[r²SCAN] Al2PBi in I-42d (remark: doubtful): mean electron mass = 0.32 m_e
[r²SCAN] Zn4Li5 in P-3m1: resistivity from phonons at 300 K (in the basal plane) = 9.806 μΩ cm, resistivity from phonons at 300 K (along c) = 16.08 μΩ cm, electron-phonon coupling constant λ = 0.485, electrons' mean free path at 300 K = 9.127 nm
[LDA+SOC] MoTiReS6 in P3m1: computed band gap = 0.00 eV
[PBEsol] In2B2AsSb3 in P-4m2: energy of formation = 0.30 eV/atom
[B1WC] RuAsTe in P2_1/c: computed band gap = 0.97 eV
[HSE06] Mg5CaAs4 in P-3m1, (10-10) biaxial strain, ε = -4.5%: volume = 21.0 Å³/atom
[HSE06] SnVS2Se2 in P-3m1 (remark: doubtful): computed band gap = 0.47 eV
[PBEsol] Ga4NP2Sb in P3m1, ε_[1-100] = -1%, uniaxial: density of states within about 0.2 eV of the Fermi level = 0.147 states/eV per atom, energy relative to the unstrained cell = 0.400 meV/atom, uniaxial stress, positive in tension = -0.767 GPa
[PBEsol] ZnBa2O2I2 in C2/m (remark: doubtful): hole mass (harmonic mean over directions) = 1.107 m_e
[HSE06] Li2ClI in I-42d, (001) biaxial strain, ε = +1.5%: computed band gap = 5.46 eV
[HSE06] Zn2MgO3 in Immm: computed band gap = 2.02 eV; vs measured: Zn2MgO3 (alloy, P63mc): band gap 3.99 eV (film, optical transmission)
[r²SCAN] RbLiWO4 in I-4, -3.6% uniaxial strain along [001]: lowest optical phonon at the zone centre (negative if imaginary) = 80.28 cm⁻¹
[SevenNet-0 (machine-learned potential)] HfPbSc2O6 in R3, in the unit cell of Sc2PbTiO6: lowest optical phonon at the zone centre (negative if imaginary) = 83.91 cm⁻¹
[PBEsol+DMFT] Pb2FeLiO6 in R3: largest lasting moment of a d shell in the paramagnet = 1.333 μB, largest instantaneous moment of a d shell = 1.912 μB, mass enhancement of the quasiparticles = 3.266
[LDA] GaZr3 in P6_3/mmc: volume = 19.4 Å³/atom
[PBEsol] AgGeNO in Pmmn: energy of formation = -0.26 eV/atom
[HSE12s] MoCrSi3C5 in R3m: computed band gap = 0.00 eV
[rSCAN] Al2TiSr3O9 in P-3m1, (0001) biaxial strain, ε = +0.5%: density of states within about 0.4 eV of the Fermi level = 0.542 states/eV per atom
[PBEsol] Zn2Au2Ba in I4/mmm: bulk modulus = 68 GPa
[rVV10] Sn3GeSe4 in Pm, ε_[010] = -2.25%, uniaxial: lowest optical phonon at the zone centre (negative if imaginary) = 26.92 cm⁻¹
[OFR2] MgP4O8 in P-1: computed smallest direct gap = 0.916 eV
[PBEsol] CdCu2SiTeS3 in Cm: mean electron mass = 0.15 m_e
[SevenNet-l3i5 (machine-learned potential)] LaY2Al9 in R-3m: bulk modulus = 71 GPa
[r²SCAN] Mo3Nb5 in P4/mmm, 3 GPa: change in volume = -1.378 %
[r²SCAN] Lu4Ba3O9 in R32, (0001) biaxial strain, ε = +2% (remark: without LO-TO splitting): top optical phonon = 665 cm-1
[PBEsol] TaAg2 in Cmcm: longitudinal speed of sound in a polycrystal = 4.204 km/s, transverse speed of sound in a polycrystal = 1.988 km/s, elastic Debye temperature = 259.9 K
[PET-MAD-S 1.6 (machine-learned potential)] chalcopyrite-type ZnGeP2: volume = 20.0 Å³/atom; vs measured: volume 20.05 Å³/atom (diffraction)
[SevenNet-l3i5 (machine-learned potential)] YBiF6 in Fm-3m: energy of formation = -3.30 eV/atom
[rev-vdW-DF2] Al4CuRh3 in P4/mmm: computed band gap = 0.00 eV
[PET-MAD-S 1.6 (machine-learned potential)] BaSnF6 in R-3m: energy of formation = -3.39 eV/atom
[HSE06+D3] TeSe2 in R-3m, ε_[1-100] = +1.5%, uniaxial: lattice constant c = 19.03 Å, density = 5.574 g/cm³, mean distance to the nearest neighbour = 2.792 Å, shortest distance from Te to its first shell of neighbours = 2.792 Å, longest distance from Te to its first shell of neighbours = 2.799 Å, mean transverse strain = -0.392 %
[PBEsol] La2Sc3P4As in Imm2, +2.4% biaxial strain in the (010) plane (remark: without LO-TO splitting): top optical phonon = 327 cm-1